Simulation summary

According to MS2, ZnHg₂S₃ (Cc) (remark: doubtful: it includes the strain energy of another functional's geometry) has an energy of formation of -0.37 eV/atom.
According to GGA-PBEsol, V₃Nb₃Ge₂Si (P6̄2m) has a lattice constant a of 6.744 Å, a lattice constant c of 3.406 Å, a density of 7.488 g/cm³, a mean distance to the nearest neighbour of 2.528 Å, a shortest distance from V to its first shell of neighbours of 2.403 Å and a longest distance from V to its first shell of neighbours of 2.938 Å.
According to SevenNet-0 (machine-learned potential), GdTaS4 (C2/c) has an energy of formation of -1.35 eV/atom.
According to r²SCAN, SiGe7 (P-4m2) (-1.5% uniaxial strain along [001]) has a mean transverse strain of 0.404 %.
At the HSE06 level, In4Ga3AlAs8 (P-4m2) (remark: doubtful) shows a reflectance at 589 nm of 33.61 %, a refractive index at 589 nm of 3.719, an extinction coefficient at 589 nm of 0.372 and a refractive index at 193 nm of 1.586.
At the GGA-PBEsol level, SiSn (P6₃mc) shows a lowest optical phonon at the zone centre (negative if imaginary) of 44.61 cm⁻¹.
At the LAK level, YAgSSe (P21) (at 6 GPa) shows a mean electron mass of 0.68 m_e.
At the SevenNet-l3i5 (machine-learned potential) level, Sc₃PbO (Pm3̄m) shows a bulk modulus of 96 GPa.
At the r²SCAN level, InGaCuO₄ (R3m) shows a density of 6.417 g/cm³, a mean distance to the nearest neighbour of 1.960 Å, a lattice constant a of 3.395 Å, a lattice constant c of 24.28 Å and a mean distance from the Cu site to its 4 nearest neighbours of 1.971 Å.
At the HSE06+BSE level, BaB₂F₈ (P3̄m1) (with the lattice vectors of SrB₂F₈) shows a binding energy of the lowest direct exciton of 1.697 eV, an energy of the lowest bright exciton of 9.026 eV and a refractive index at 589 nm with excitons of 1.457.
According to HSE06+D3, C₄H₂₀Cl₆Ir₂O₆ (P1̄) (uniaxial strain ε = -1.5% along [100]) has a calculated band gap of 3.72 eV.
At the SevenNet-0 (machine-learned potential) level, Sr2Nb2O7 (Cmc21) (-3% uniaxial strain along [100]) shows a volume of 14.5 Å³/atom. As measured, unstrained Sr2Nb2O7 (Cmc21) has a volume of 13.58 Å³/atom (diffraction).
At the r²SCAN level, Mg₆TiS₈ (Fm3̄m) shows an onset of strong absorption (10 per μm) of 1.802 eV, a reflectance at 589 nm of 19.39 %, a refractive index at 589 nm of 2.253, an extinction coefficient at 589 nm of 0.773, a refractive index at 193 nm of 3.099 and an extinction coefficient at 193 nm of 1.048.
At the LDA level, Cs₂AuCuTe₂ (C2/m) shows a volume of 35.5 Å³/atom.
According to r²SCAN, LaAuSe₂ (Pc) has a hole mass (harmonic mean over directions) of 0.833 m_e.
At the r²SCAN level, CaAuZn₂Ge (I4mm) shows a bulk modulus of 79 GPa.